Calculated properties

[DFT-HSE06] ordered Hf0.5Ti0.5O2, (001)-oriented film, about 7 Å thick (on the ordered crystal's own axes), with Se for the outermost O: theoretical minimum vertical band gap = 2.272 eV
[HSE06@PBE] ordered Mg0.8Zn0.2O, (100)-oriented film, about 13 Å thick ({211} on the underlying cubic axes): theoretical minimum vertical band gap = 1.776 eV
[DFT-HSE06] Be4CdS3Se2(11-20) slab in R3m, #160, 5.4 Å film: theoretical minimum vertical band gap = 3.409 eV
[RPBE] Ge2SSe in Cm: theoretical minimum vertical band gap = 0.287 eV; vs expt.: Ge2SSe (alloy, Pnma): smallest direct gap = 1.38 eV (polarised absorption and photoreflectance)
[DFT-PBEsol] NaNO2(100) slab in Imm2, #44, 3.5 Å film: theoretical minimum vertical band gap = 2.924 eV; vs expt.: bulk NaNO2 (Imm2): optical gap = 3.22 eV (77 K, optical absorption onset)
[DFT-HSE06] rhombohedral BN, isolated sheet, 2 layers: theoretical minimum vertical band gap = 5.927 eV; vs expt.: BN (hexagonal (h-BN), P63/mmc): smallest direct gap = 6.4 eV (film, 300 K, photocurrent spectroscopy)
[DFT (LDA)] Ga3SeS2 in C2/m: theoretical minimum vertical band gap = 0.861 eV
[HSE06@PBE] WSSe in R3m, #160, isolated sheet, 3 layers: theoretical minimum vertical band gap = 1.226 eV; vs expt.: WSSe (alloy, P63/mmc): optical gap = 1.77 eV (1 layer, micro-photoluminescence peak)
[DFT-PBEsol] Sn2GeSeTe2(11-20) slab in P3m1, #156, 8.5 Å film: theoretical minimum vertical band gap = 0.643 eV
[DFT-PBEsol] InGaP2 in P3m1, (11-20) surface, 6.0 Å film: theoretical minimum vertical band gap = 1.360 eV; vs expt.: bulk InGaP2 (alloy, F-43m): band gap = 1.9 eV (295 K)
[DFT-PBEsol] wakefieldite (VYO4), (110) surface, 5.0 Å film: theoretical minimum vertical band gap = 3.121 eV; vs expt.: bulk VYO4 (I41/amd): optical gap = 4.0 eV (approximate absorption edge)
[rVV10] SnZrS4 in P2/m, #10, isolated sheet, 2 layers: theoretical minimum vertical band gap = 0.768 eV
[PBE+D3(BJ)] ordered SnS1.5Se0.5 in Pm, #6: theoretical minimum vertical band gap = 1.099 eV
[RPBE] InSc2YN4 in I-4m2, #119: theoretical minimum vertical band gap = 0.768 eV
[HSE06@PBE] ordered Cd0.25Zn0.75O in Cm, #8: theoretical minimum vertical band gap = 1.967 eV; vs expt.: Cd0.25Zn0.75O (alloy, P63mc): band gap = 2.46 eV (film, near-band-edge luminescence)
[DFT (LDA)] TiSiC2 in P63mc, (10-10) surface, 5.6 Å film: theoretical minimum vertical band gap = 0.972 eV
[DFT-PBE] Zn2CdTe3 in P3m1, #156: theoretical minimum vertical band gap = 0.707 eV
[r²SCAN+D4] ordered In0.5Ga0.5S in R3m, #160, isolated sheet, 4 layers: theoretical minimum vertical band gap = 1.224 eV
[PBE+D3] alpha-cristobalite SiO2 in P41212, (001) surface, 8.8 Å film: theoretical minimum vertical band gap = 3.703 eV; vs expt.: bulk SiO2 (P42/mnm): optical gap = 8.75 eV (single crystal, 290 K, optical absorption threshold)
[RPBE] Li2GeO3 in Cmc21, (100) surface, 9.6 Å film: theoretical minimum vertical band gap = 3.937 eV; vs expt.: bulk Li2GeO3 (Cmc21): optical gap = 6.0 eV
[DFT (LDA)] HfSeS in P3m1, #156, isolated sheet, 4 layers: theoretical minimum vertical band gap = 1.290 eV
[DFT-PBEsol] ordered Ga0.5Al0.5N(110) slab in P4/mmm, #123, 10.4 Å film: theoretical minimum vertical band gap = 1.407 eV
[DFT-PBEsol] SnGeSi4 in Imm2: theoretical minimum vertical band gap = 0.233 eV
[DFT-HSE06] NaCl-type CaTe(001) slab, 15.7 Å film: theoretical minimum vertical band gap = 2.451 eV
[WC] wurtzite ZnS in P63mc, (10-10) surface, 6.6 Å film: theoretical minimum vertical band gap = 2.635 eV; vs expt.: bulk ZnS (2H, P63mc): band gap = 3.91 eV (2 K, gap at Gamma)
[DFT-PBE] Sc4O3Se2S in C2, (100) surface, 8.8 Å film (remark: doubtful: the cells may differ in a second way, such as a distortion that only some of them made, so their differences needn't come from the stated change): theoretical minimum vertical band gap = 1.500 eV
[r²SCAN+D4] CdCl2-type CdBr2 in R-3m, #166, isolated sheet, 1 layer: theoretical minimum vertical band gap = 3.930 eV; vs expt.: bulk CdBr2 (R-3m): band gap = 4.47 eV
[HSE06@PBE] Ca2NH in P-3m1, (10-10) surface, 12.0 Å film: theoretical minimum vertical band gap = 1.577 eV
[HSE06@PBE] α-CdSO4(100) slab in Pmn2_1, #31, 9.9 Å film: theoretical minimum vertical band gap = 4.888 eV
[PW91] SnGeO4 in P21/c, (010) surface, 4.6 Å film: theoretical minimum vertical band gap = 2.078 eV
[GLLB-SC] CdS, (11-20) film, about 8 Å thick, with Te for the outermost S: theoretical minimum vertical band gap = 3.267 eV
[HSE06@PBE] ordered SnS1.25Se0.75 in P3m1, #156, isolated sheet, 1 layer: theoretical minimum vertical band gap = 1.683 eV; vs expt.: bulk SnS1.25Se0.75 (alloy, P-3m1): optical gap = 1.71 eV (300 K, piezoreflectance)